Q: What does GW (G0W0 from PBE) give for ZB gallium(III) arsenide (under uniaxial strain of -1.2% in the [110] direction)?
A: The calculated minimum direct energy gap is 1.320 eV.
Measurements on unstrained GaAs (zincblende, F-43m) find a band gap of 1.42 eV (300 K, spectroscopic ellipsometry).

Q: What does PBEsol give for β-cristobalite silicon dioxide in I-42d (under biaxial strain of +2.25% in the (001) plane)?
A: The calculated minimum direct energy gap is 5.735 eV.
When unstrained SiO2 (P42/mnm) is measured, the optical gap is 8.75 eV (single crystal, 290 K, optical absorption threshold).

Task: estimate the r2SCAN result for Al2InP3 in I-4m2.
Answer: calculated minimum direct energy gap 2.136 eV

Q: What does HSE06@PBE give for zinc-blende cadmium(II) telluride in F-43m (under biaxial strain of +2% in the (001) plane)?
A: The calculated minimum direct energy gap is 1.313 eV.
In the lab, unstrained CdTe (F-43m) shows a band gap of 1.5 eV (bulk).

Q: What does r2SCAN give for ScB3N4 in P-43m?
A: The calculated minimum direct energy gap is 3.960 eV.

Q: What does PBEsol give for B2NP in P3m1 (4.5 GPa)?
A: The calculated minimum direct energy gap is 1.013 eV.

Q: What does GW (G0W0 from PBE) give for rutile magnesium difluoride in P4_2/mnm?
A: The calculated minimum direct energy gap is 11.38 eV.
In experiments on it, the band gap is 12.4 eV (reflectance).

Q: What does PBE give for CuRhO2 in R-3m (on the lattice of CuAlO2)?
A: The calculated minimum direct energy gap is 0.962 eV.

Task: estimate the PBE+D3(BJ) result for AlBaGeH in P3m1 (2 GPa).
Answer: calculated minimum direct energy gap 1.211 eV

Task: estimate the PBE result for KH in Fm-3m.
Answer: calculated minimum direct energy gap 3.435 eV

Task: estimate the PBEsol result for NaCsS in P4/nmm (0.5 GPa).
Answer: calculated minimum direct energy gap 2.738 eV

Q: What does GW (G0W0 from PBE) give for cubic antiperovskite Ca3NSb (under uniaxial strain of +1.6% in the [001] direction)?
A: The calculated minimum direct energy gap is 1.105 eV.

Q: What does PBEsol give for defect chalcopyrite Al2HgSe4?
A: The calculated minimum direct energy gap is 1.456 eV.

Task: estimate the LDA (VWN) result for rock-salt CaS in Fm-3m (+1.6% biaxial strain in the (111) plane, other dimensions held).
Answer: calculated minimum direct energy gap 2.930 eV
When unstrained CaS (NaCl type, Fm-3m) is measured, the smallest direct gap is 5.34 eV (single crystal, 2 K, direct gap at X point).

Task: estimate the HSE06 result for In2GaN3 in P-3m1.
Answer: calculated minimum direct energy gap 1.744 eV

Q: What does LDA give for 3R-copper(I) aluminate?
A: The calculated minimum direct energy gap is 2.653 eV.

Task: estimate the PBEsol+D3 result for zinc-blende cadmium(II) sulfide.
Answer: calculated minimum direct energy gap 1.261 eV
When it is measured, the band gap is 2.53 eV (zincblende, 300 K, direct).

Q: What does LAK give for rhombohedral potassium niobium oxide in R3m?
A: The calculated minimum direct energy gap is 4.156 eV.

Task: estimate the HSEsol result for BeCdSeTe in P3m1.
Answer: calculated minimum direct energy gap 1.147 eV

Q: What does PBE0@PBE give for K2CsP in Fm-3m?
A: The calculated minimum direct energy gap is 2.525 eV.

Task: estimate the HSE06@PBE result for ordered GaP0.5As0.5 in P-4m2 (using the Al2PAs cell parameters).
Answer: calculated minimum direct energy gap 1.831 eV
In the lab, GaP0.5As0.5 (alloy, F-43m) shows a smallest direct gap of 2.04 eV (polycrystal, 1e+17 carriers per cm³, 300 K, electroreflectance).

Task: estimate the PBEsol result for ordered Ge0.25Si0.75 in P-4m2 (under biaxial strain of +1.2% in the (110) plane) (remark: doubtful: the gap is so narrow that the bands may be crossed or inverted).
Answer: calculated minimum direct energy gap 0.497 eV

Q: What does PBE give for beta-carborundum (+3% (110) biaxial strain, out-of-plane dimension fixed)?
A: The calculated minimum direct energy gap is 4.164 eV.
Measurements on unstrained SiC (cubic, F-43m) find a smallest direct gap of 6.0 eV (300 K).

Task: estimate the HSE06@PBE result for ZnO (zinc(II) oxide) in F-43m (under biaxial strain of +3% in the (111) plane).
Answer: calculated minimum direct energy gap 2.286 eV
When unstrained ZnO (zinc blende, F-43m) is measured, the band gap is 3.27 eV.

Task: estimate the PBE result for ordered Si0.5Sn0.5 in P3m1.
Answer: calculated minimum direct energy gap 0.351 eV

Q: What does LDA give for zinc-blende Si0.5Ge0.5?
A: The calculated minimum direct energy gap is 2.133 eV.

Q: What does rSCAN give for ordered AlAs0.25Sb0.75 in P-4m2?
A: The calculated minimum direct energy gap is 1.237 eV.

Task: estimate the HSE06@PBE result for KO3Br in R3m (+3.6% biaxial strain in the (0001) plane, other dimensions held) (remark: doubtful: the step to a band edge, which was taken from another method's bands, may not hold here).
Answer: calculated minimum direct energy gap 5.521 eV

Task: estimate the HSE06+D3(BJ) result for zinc-blende ZnSe in F-43m.
Answer: calculated minimum direct energy gap 2.430 eV
In the lab, ZnSe (F-43m) shows a band gap of 2.7 eV (zincblende, 298 K).

Task: estimate the PBEsol result for ordered Sc0.5Al0.5N in R3m (under uniaxial strain of +0.5% in the [1-100] direction).
Answer: calculated minimum direct energy gap 3.100 eV

Task: estimate the WC result for B1 calcia (20 GPa).
Answer: calculated minimum direct energy gap 3.753 eV
In the lab, CaO (NaCl type, Fm-3m) at ambient pressure shows a smallest direct gap of 6.88 eV (single crystal, 2 K, direct gap at X point).

Task: estimate the PBE result for GaBAs2 in P-4m2 (under uniaxial strain of -3.6% in the [110] direction) (remark: doubtful: the gap is so narrow that the bands may be crossed or inverted).
Answer: calculated minimum direct energy gap 0.522 eV